When Ca2Cd3Cu2 (space group C2/m, No. 12) (+1.6% equibiaxial strain in (001)) is calculated with DFT-PBEsol, the volume is 21.4 Å³/atom.
When Pd3Au8 (space group C2/m, No. 12) is calculated with DFT-r2SCAN, the volume is 16.8 Å³/atom.
We ran DFT (LDA) on lead metaantimonate (space group P-31m, No. 162) and found that its volume is 14.1 Å³/atom. Experiment gives it a volume of 14.49 Å³/atom (diffraction).
When Cu2InGaS4 (space group I-42m, No. 121) is calculated with PET-MAD-S 1.6+D3(BJ) (machine-learned potential), the volume is 19.5 Å³/atom.
We ran DFT-r2SCAN on Rb2UBr6 (space group Fm-3m) and found that its volume is 37.3 Å³/atom.
We ran rev-vdW-DF2 on GaBrI2 (space group P-1, No. 2) (under 4 GPa) and found that its volume is 30.5 Å³/atom.
When Co2Cu3Al4 (space group Pmmm, No. 47) is calculated with PET-OMat-S (machine-learned potential), the volume is 15.1 Å³/atom.
We ran DFT-HSE06 on Cs2PdTeO6 (space group P-3m1, No. 164) and found that its volume is 19.6 Å³/atom.